Hf₃Mn₂Ag in P4/mmm, under 5 GPa pressure by HSE06 hybrid DFT -> volume 16.6 Å³ per atom
InGa₃BP₅ in R3m, -0.75% equibiaxial strain in (11-20) by MACE-MPA-0 (machine-learned potential) -> volume 19.9 Å³ per atom
Co4PtNi4 in I4/mmm, +1.2% uniaxial strain along [100] by r2SCAN meta-GGA -> volume 11.3 Å³ per atom
Ta5WMo6 in Immm by r2SCAN+rVV10 -> volume 16.3 Å³ per atom
Ta₂Si in I4/mcm, uniaxial [110] strain of +2.4% by r2SCAN+SOC -> volume 16.2 Å³ per atom
Sn₅Ge₂Si₃ in Imm2 by DFT (PBEsol) -> volume 27.4 Å³ per atom
NbCr2B4 in Immm by MACE-MPA-0 (machine-learned potential) -> volume 8.8 Å³ per atom
BCl₃ in P6₃/m, under 8 GPa pressure by DFT-LDA -> volume 16.9 Å³ per atom
TiRu₆Si₅ in Cmmm by HSE03 -> volume 12.5 Å³ per atom
InSbTe₂ in C2/m, under 4 GPa pressure by MACE-MPA-0 (machine-learned potential) -> volume 30.3 Å³ per atom
Pb2MgZnSe4 in Pm by PET-MAD-S 1.6 (machine-learned potential) -> volume 31.0 Å³ per atom
α-WC by PET-MAD-S 1.6 (machine-learned potential) -> volume 10.5 Å³ per atom; vs experiment: volume 10.32 Å³/atom (diffraction)
Ba₂PVN₄ in P4mm by r2SCAN meta-GGA -> volume 15.1 Å³ per atom
Ir₁₂Co₂Ni in I4/m by r2SCAN meta-GGA -> volume 13.7 Å³ per atom
YFeGe in P4/nmm by MS0 -> volume 18.2 Å³ per atom
NbP in I41md by SevenNet-l3i5 (machine-learned potential) -> volume 16.1 Å³ per atom
ZnAl₂SnO₆ in R3, ordered R3 structure with 100% unlike-atom pairs by DFT (PBEsol) -> volume 9.8 Å³ per atom
RbIF in I4/mmm by r2SCAN meta-GGA -> volume 30.4 Å³ per atom
Cd₃ZnS₃Te in P3m1, uniaxial [11-20] strain of +2% by Stillinger-Weber (force field) -> volume 25.6 Å³ per atom
HfZrTi₆Mn₄ in I4/mmm by CHGNet 0.3.0 (machine-learned potential) -> volume 15.6 Å³ per atom
Ir3Ge7-type Mo₃Sb₇ by r2SCAN meta-GGA -> volume 22.3 Å³ per atom
WSSe in P3m1, +0.75% biaxial strain in the (0001) plane by HSE06+D3 -> volume 19.3 Å³ per atom
fergusonite LaNbO₄ in C2/c by r2SCAN meta-GGA -> volume 14.0 Å³ per atom; vs experiment: volume 13.95 Å³/atom (diffraction)
rutile WO₂, +0.5% equibiaxial strain in (100) by OFR2 -> volume 11.1 Å³ per atom; vs experiment: unstrained WO2 (P21/c): volume 11.09 Å³/atom (diffraction)
Sb2Ga2SSe5 in Cm, -1.5% uniaxial strain along [001] by HSE06+D3 -> volume 24.3 Å³ per atom
Cu2ZnSiSSe3 in P1 by PET-OMAD-S (machine-learned potential) -> volume 19.9 Å³ per atom
Ga₄AlInN₆ in Cmmm, uniaxial [001] strain of -0.8% by PET-OMat-S (machine-learned potential) -> volume 10.2 Å³ per atom
Lu3InC in Pm-3m, -0.8% biaxial strain in the (110) plane by r2SCAN meta-GGA -> volume 21.4 Å³ per atom
Ti₄SnSb in P-6m2 by SevenNet-l3i5 (machine-learned potential) -> volume 18.4 Å³ per atom
IrRu₄Ag in P3m1 by DFT (PBEsol) -> volume 14.0 Å³ per atom
Rb₄PtAs₂ in R-3m, under 6 GPa pressure by PET-OMat-S (machine-learned potential) -> volume 32.2 Å³ per atom
ScV₂ in P6/mmm, +1% equibiaxial strain in (0001) by DFT-LDA -> volume 15.5 Å³ per atom